Computed values

HSE06+BSE gives YF3 (P63/mmc) a lowest direct exciton binding energy of 1.748 eV, a lowest dipole-allowed exciton energy of 8.241 eV and a refractive index at λ = 589 nm from the Bethe–Salpeter equation of 1.673. Experimentally, YF3 (Pnma) has a refractive index of 1.46 (at 2500 nm).
r²SCAN predicts that Ba₆MoW₃O₁₈ (barium molybdenum tungsten oxide) (R3, no. 146) has an electron effective mass m* of 5.16 m_0.
rVV10 predicts that C₅H₅NO₃S (P2₁/c, no. 14) (pressurized to 2 GPa) has a volume per atom of 9 Å³ per atom. Experiment gives C5H5NO3S (P21/c) at ambient pressure a volume of 10.26 Å³/atom (298 K, diffraction).
HSE06 predicts that Pt₂Zr₂MoWS₁₂ (C2, no. 5) has a largest single-site spin moment (m_max) of 2.108 μ_B.
r²SCAN predicts that SnSi₈C (R3m, no. 160) (uniaxially strained by -0.8% along [112̄0]) has a DOS within ~0.2 eV of E_F of 0.105 states/eV per atom, a strain energy E_s of 0.388 meV per atom and a uniaxial stress σ (positive in tension) of -0.937 GPa.
LDA gives C₄H₁₀F₄PbS₂ (P2₁/c, no. 14) a theoretical band gap of 2.7 eV.
r²SCAN predicts that Lu₄PAsSb₂ (P2/m, no. 10) has an average distance from the Lu site to its 6 nearest neighbors of 2.923 Å.
r²SCAN+rVV10 predicts that Nb₄Ru₄CN₃ (Amm2, no. 38) has a volume per atom of 12 Å³ per atom.